Computed values

Sr2InTaO6 (space group I4/m, tetragonal); r2SCAN meta-GGA; calculated VBM–CBM gap 4.8 eV; vs measured: Sr2InTaO6 (P21/c): band gap 3.84 eV (powder, diffuse reflectance)
TaS2, sheet, -0.8% biaxial strain in its plane; r2SCAN meta-GGA; density of states within about 0.2 eV of the Fermi energy 0.721 states/eV per atom; E(ε) − E(0) 2.504 meV/atom; mean in-plane 2D stress (positive = tensile) -1.400 N/m
CuSn3O4 (space group P4mm), +1% biaxial strain in the (001) plane; rev-vdW-DF2; ε_zz (z normal to the (001) plane) -1.187 %
GaScO3 (space group R3c, rhombohedral), constrained to the GaAlO3 lattice; DFT (PBE); ⟨d_NN⟩ 1.883 Å; mean Sc-site bond distance (CN = 6) 2.045 Å
AgIn (space group P4/mmm), +3.6% biaxial strain in the (001) plane; DFT-LDA; lowest Γ-point phonon frequency excluding acoustic modes (imaginary reported as negative) 82.86 cm^-1
Li2F (space group P-3m1, trigonal), uniaxial strain ∥ [11-20]: -0.8%; DFT (PBEsol) (remark: doubtful); density of states within about 0.2 eV of the Fermi energy 0.134 states/eV per atom
TiSi2O6 (space group C2), -0.8% uniaxial strain along [010]; DFT (PBEsol) (remark: doubtful); CBM effective mass 6.22 m₀
Ti2ZrNbGe2Si6 (space group C222, orthorhombic), (010) biaxial strain, ε_∥ = +1.6%, ε_⊥ = 0; PW91 (remark: doubtful: it includes the strain energy of another functional's geometry); E(ε) − E(0) -7.654 meV/atom
Zn3Al2SnO8 (space group Cm, monoclinic); DFT (PBEsol); cell volume per atom 11 Å³ per atom
Al2InGaO6 (space group P-3m1, trigonal); DFT (PBEsol); CBM effective mass 0.29 m₀
ZnO (space group F-43m, cubic); PBE+D3(BJ); lattice constant a 4.595 Å; density 5.572 g/cc; ⟨d_NN⟩ 1.990 Å; minimum distance from Zn to any other atom 1.990 Å; vs measured: a = 4.47 Å (zinc-blende); ZnO (zincite, P63mc): density 5.675 g/cm³ (298 K, theoretical, from X-ray diffraction)
Ti3V3GeSi2 (space group P-62m, hexagonal); DFT (PBEsol); net spin moment 0.2 μB/atom
L12 Ni3Fe; DFT (PBE); density of states within about 0.2 eV of the Fermi energy 0.736 states/eV per atom; mean Fermi speed 3.002 10⁵ m/s; spin polarisation near the Fermi level -57.92 %; maximum local spin moment 2.864 μB; vs measured: ordered moment 2.97 μB (for Fe, neutron diffraction)
BiCrO3 (space group Pnma, orthorhombic); PBE+U; maximum local spin moment 2.910 μB; vs measured: BiCrO3 (C2/c): ordered moment 2.55 μB (for Cr, by neutron diffraction)
Bi3SbS6, free-standing 2D crystal; DFT (PBE) (remark: doubtful); E_vac − E_VBM 6.2 eV
ordered PbS0.5Se0.5 (space group R-3m, rhombohedral), constrained to the Sn2SSe lattice; PET-MAD-S 1.6 (machine-learned potential); bulk modulus K 71 GPa
Sr3VO4 (space group Pm-3m, cubic); DFT (PBEsol); enthalpy of formation -2.3 eV atom⁻¹
ordered Mg0.25Zn0.75O (space group R3m, rhombohedral), uniaxial strain ∥ [1-100]: +3%; DFT (PBEsol); direction-averaged hole mass m_h (harmonic mean) 0.539 m₀; E(ε) − E(0) 3.866 meV/atom; uniaxial normal stress (compression negative) 3.698 GPa
LiLa2TaO6 (space group P2_1/c, monoclinic), (001) biaxial strain, ε_∥ = +2%, ε_⊥ = 0; DFT (PBEsol) (remark: doubtful); direction-averaged hole mass m_h (harmonic mean) 2.157 m₀
Ni6MgAlC2 (space group P4/mmm, tetragonal), under 15 GPa; PET-MAD-S 1.6 (machine-learned potential); cell volume per atom 10 Å³ per atom
Ba3HfTi2O9 (space group P4mm, tetragonal); DFT (PBE); CBM effective mass 0.68 m₀
tetragonal PdF2; r2SCAN meta-GGA; cell volume per atom 13 Å³ per atom; vs measured: volume 13.87 Å³/atom (diffraction)
Ni3Sn2Sb2 (space group C2/m); DFT (PBEsol) (remark: doubtful: it includes the strain energy of another functional's geometry); enthalpy of formation -0.2 eV atom⁻¹
TiTa2Nb2Ru5 (space group P4/mmm), at 7.5 GPa; DFT (PBE); cell volume per atom 15 Å³ per atom
ordered Ta0.5Nb0.5C (space group P-6m2, hexagonal), P-6m2 configuration, 25% heteroatomic pairs; rev-vdW-DF2; density of states within about 0.4 eV of the Fermi energy 0.753 states/eV per atom
In2GaSb2As (space group Cm, monoclinic); TPSS (remark: doubtful: it includes the strain energy of another functional's geometry); enthalpy of formation -0.1 eV atom⁻¹
Hf2ZrS6, free-standing 2D crystal, biaxial in-plane strain ε = +1%; HSE06@PBE; calculated VBM–CBM gap 2.2 eV
Si2SbAsTe5 (space group P3m1, trigonal), P3m1 configuration, 30% heteroatomic pairs; rev-vdW-DF2; enthalpy of formation 0.0 eV atom⁻¹
HfNbNO3 (space group P2_1, monoclinic), (001) in-plane biaxial strain of -1%; DFT (PBEsol); direction-averaged hole mass m_h (harmonic mean) 1.572 m₀; E(ε) − E(0) 3.435 meV/atom; ⟨σ_∥⟩ (tension positive) -4.766 GPa
Cd3SSeTe (space group P3m1); rev-vdW-DF2; calculated VBM–CBM gap 0.0 eV
fluoroperovskite TlCaF3, constrained to the CsCaF3 lattice; WC; calculated minimum direct band gap 4.392 eV
BiSb3Se6 (space group R3m), -4.5% biaxial strain in the (0001) plane; PBE+D3(BJ); c-axis length 58.96 Å; density 6.821 g/cc; ⟨d_NN⟩ 2.813 Å; shortest Sb–neighbor distance in the first coordination shell 2.765 Å; distance from Sb to its farthest first-shell neighbor 2.949 Å; ε_zz (z normal to the (0001) plane) 4.761 %